Simulation summary

At the LDA level, ZrSn2GeSi2N8 in Pm (-4.5% uniaxial strain along [001]) shows a calculated lowest direct bandgap of 1.630 eV.
According to GGA-PBEsol, cuprous sulfide (Cu₂S) in Fm3̄m has a calculated E_gap of 0.00 eV. Measurements on Cu2S (phase not stated) find a band gap of 1.2 eV (0 K).
According to PW91, InScN₂ in P4/mmm has an elastic tensor component C33 of 279.7 GPa and an elastic tensor component C44 of 127.8 GPa.
According to GGA-PBEsol, a sheet of HAlO₂ (uniaxial strain of -1.2% in the sheet plane, transverse to the shortest primitive vector) has an a of 2.898 angstrom, a cell parameter along the b axis of 3.630 angstrom, a vertical height h between the lowest and highest atoms of 5.285 angstrom, a largest O–ligand distance in the first coordination shell of 1.986 angstrom and a transverse in-plane strain ε_trans of 0.274 %.
At the GGA-PBE level, VZrH₄ in R3̄m (remark: doubtful) shows a net spin moment of 0.16 μB per atom.
According to PET-MAD-S 1.6 (machine-learned potential), SrCaHf2O6 in P4/mmm (at 4 GPa) has a cell volume per atom of 13.5 Å^3/atom.
According to GGA-PBEsol, Co₄GeSi in P6̄m2 has a mean density of states in a window of roughly ±0.2 eV centred on E_F of 0.978 states/eV per atom.
According to EAM (force field), AlCuAgPt in Pmmm (remark: doubtful: it relaxed to a cell whose proportions differ from the given one's by over 8%) has an arithmetic mean of the Voigt and Reuss shear moduli of 52.47 GPa and a Hill-averaged Young's modulus of 140.2 GPa.
According to PET-OMat-S (machine-learned potential), fluorite-type lanthanum dihydride in Fm3̄m (starting from the I4/mmm structure) has a cell volume per atom of 15.1 Å^3/atom. As measured, it has a volume of 15.09 Å³/atom (diffraction).
According to GLLB-SC, double perovskite BiCuCs₂Cl₆ has a harmonic average of the effective mass of holes over crystal directions of 0.503 m_0.
According to PET-MAD-S 1.6 (machine-learned potential), Nb₄Ta₂HfN₇ in Cm (-0.5% isotropic strain within the (001) plane) has a cell volume per atom of 10.9 Å^3/atom.
At the GGA-PBE level, YCrO4 in I41/a (+2% biaxial strain in the (001) plane) shows a cell volume per atom of 12.3 Å^3/atom. As measured, unstrained YCrO4 (I41/amd) has a volume of 13.17 Å³/atom (diffraction).
According to PET-OMAD-S (machine-learned potential), SbAl₃PAs₃ in Pm has an arithmetic mean of the Voigt and Reuss shear moduli of 27.07 GPa, a Hill-averaged Young's modulus of 69.45 GPa, a Voigt-Reuss-Hill Poisson ratio ν_VRH of 0.283, a longitudinal wave velocity of the polycrystalline aggregate of 4.640 km s⁻¹, a speed of sound (shear waves, polycrystal) of 2.554 km s⁻¹ and an elastic-constant Debye temperature T_D of 298.3 K.
According to SevenNet-0 (machine-learned potential), CrNi4 in I4/m has an arithmetic mean of the Voigt and Reuss shear moduli of 67.71 GPa, a Hill-averaged Young's modulus of 181.7 GPa, an elastic tensor component C11 of 265.6 GPa, an elastic tensor component C12 of 145.0 GPa, an elastic tensor component C13 of 169.1 GPa and an elastic tensor component C33 of 223.6 GPa.
According to GGA-PBE, rhombohedral iron trifluoride (+1.5% isotropic strain within the (0001) plane) has an a of 5.500 angstrom, a unit-cell parameter c of 13.42 angstrom, a mass per unit volume of 3.197 g/cm³, a mean distance to the closest neighbouring atom of 1.947 angstrom, a minimum first-shell coordination distance d_min of Fe of 1.947 angstrom and a largest Fe–ligand distance in the first coordination shell of 1.947 angstrom. Experiment gives unstrained FeF3 (DO12, R-3c) a = 5.23, c = 13.38 Å. Experiment gives unstrained FeF3 (R-3c) a density of 3.52 g/cm³ (293 K).
According to SevenNet-l3i5 (machine-learned potential), TaTiHf₂O₈ in P2/m (remark: without LO-TO splitting) has a maximum zone-center phonon frequency (no LO-TO splitting) of 724 cm⁻¹.
According to r²SCAN+rVV10, trigonal Se in P3221 (-1.2% biaxial strain in the (0001) plane) has a lowest optical-branch frequency at the BZ center (negative for an imaginary mode) of 112.8 cm⁻¹.
According to MACE-MPA-0 (machine-learned potential), orthorhombic barium titanium oxide (+1% uniaxial strain parallel to [010]) has a strain energy per atom of 0.649 meV atom⁻¹ and a uniaxial stress (tension positive) of 1.511 GPa.
At the r²SCAN level, KRbCl₂ in P4/mmm (+1% uniaxial strain parallel to [100]) (remark: without LO-TO splitting) shows a maximum zone-center phonon frequency (no LO-TO splitting) of 148 cm⁻¹.
At the GGA-PBE level, Ge₃Si₇ in R3m shows a calculated E_gap of 0.41 eV. When Si0.7Ge0.3 (alloy, amorphous) is measured, the optical gap is 1.55 eV (film, hydrogenated (a-Si1-xGex:H), glow discharge).
At the GFN1-xTB (tight binding) level, hexagonal-diamond germanium in P6₃/mmc shows a cell volume per atom of 24.3 Å^3/atom. In the lab, Ge (Fd-3m) shows a volume of 22.63 Å³/atom (diffraction).
At the HSE06@PBE level, a sheet of AlBP2 shows an IP of 5.63 eV.
At the SevenNet-0 (machine-learned potential) level, Ca₂OTe in R3̄m shows a lowest optical-branch frequency at the BZ center (negative for an imaginary mode) of 74.88 cm⁻¹.
According to GGA-PBEsol, a sheet of chromium thiophosphate (CrPS₄) has an a of 7.161 angstrom, a cell parameter along the b axis of 10.77 angstrom, a mean distance to the closest neighbouring atom of 2.102 angstrom and a vertical height h between the lowest and highest atoms of 3.626 angstrom.
At the LDA level, B2 RuV (-1% isotropic strain within the (001) plane) shows a cell volume per atom of 12.8 Å^3/atom. In experiments on unstrained RuV (Pm-3m), the volume is 13.50 Å³/atom (diffraction).
At the GGA-PBE level, ZnCd₂Te₃ in Imm2 shows a cell volume per atom of 34.1 Å^3/atom.
At the rev-vdW-DF2 level, Lu₂PCl₂Br in P2/m shows a harmonic average of the effective mass of holes over crystal directions of 2.219 m_0.
At the rev-vdW-DF2 level, TlAuAsCl in P3m1 (under 3 GPa) shows an a of 4.246 angstrom, a unit-cell parameter c of 7.092 angstrom, a mass per unit volume of 7.675 g/cm³, a mean distance to the closest neighbouring atom of 2.651 angstrom, a minimum first-shell coordination distance d_min of Cl of 2.843 angstrom and a largest Cl–ligand distance in the first coordination shell of 2.843 angstrom.
At the GGA-PBEsol level, VIn3O6 in R3 shows a net spin moment of 0.19 μB per atom.
According to GGA-PBE, TiHf₃O₈ in P4̄m2 has a formation enthalpy of -3.27 eV per atom.
According to r²SCAN, ZnCd₂SeTe₂ in Imm2 (remark: doubtful: it includes the strain energy of another functional's geometry) has a formation enthalpy of -0.59 eV per atom.
According to r²SCAN, akimotoite (magnesium metasilicate) in R3̄ has a bulk modulus of 212 GPa. When it is measured, the bulk modulus is 210 GPa (ilmenite, 298 K, adiabatic).